## BaVAsO6 (P312), (11-20) face, 5.0 Å film
HSE06 results
theoretical minimum direct band gap: 4.763 eV

## ordered Sn0.5Ge0.25Si0.25O2 (Imm2), (100) face, 9.7 Å film
HSE06 results
theoretical minimum direct band gap: 3.151 eV

## SrSnS2 (P21/m), (010) face, 6.2 Å film
EV93 results
theoretical minimum direct band gap: 0.876 eV

## LaInOSe2 (P4/nmm), (100) face, 6.1 Å film
PBEsol results
theoretical minimum direct band gap: 0.670 eV

## Ba2SrS3 (Immm), (001) face, 13.2 Å film
HSEsol+SOC results
theoretical minimum direct band gap: 2.957 eV

## ordered GaP0.4As0.4Sb0.2 (C2), (100) face, 8.9 Å film
HSE06 results
theoretical minimum direct band gap: 1.456 eV

## Sr2Ca2Bi2S (I4/mmm), (100) face, 10.3 Å film
HSE12 results
theoretical minimum direct band gap: 1.222 eV

## ordered MgS0.5Se0.5 (I-42d), (110) face, 10.2 Å film
HSE06 results
theoretical minimum direct band gap: 3.901 eV

## LiCN (Pnma)
PBEsol+D3(BJ) results
theoretical minimum direct band gap: 5.971 eV

## CdSnZnO3 (P21/m), (010) surface, 8.8 Å film
r²SCAN+D3(BJ) results
remark: doubtful
theoretical minimum direct band gap: 1.341 eV

## hexagonal La2O3 (P-3m1), (10-11) face, 5.9 Å film
HSE06 results
theoretical minimum direct band gap: 2.852 eV
experimental value: La2O3 (C-form, Ia-3): optical gap = 5.6 eV (film, onset of strong absorption, UV absorption edge)

## TlAlPo2 (I4/mcm), (101) face, 5.4 Å film
HSE06 results
theoretical minimum direct band gap: 1.609 eV

## MgAg2SiTe4 (I-42m), (100) surface, 15.7 Å film
HSE06 results
theoretical minimum direct band gap: 1.190 eV

## Ga3As2Sb (P31m), (10-10) face, 6.2 Å film
HISS results
theoretical minimum direct band gap: 1.912 eV

## ordered RbCl0.8I0.2 (C2/m), (010) face, 9.4 Å film
HSE06 results
theoretical minimum direct band gap: 4.647 eV

## BiSb3Te6 (P21/m), (010) face, 6.4 Å film
HSE06 results
remark: doubtful
theoretical minimum direct band gap: 0.443 eV
experimental value: bulk BiSb3Te6 (alloy, R-3m): band gap = 0.17 eV (FTIR absorption edge)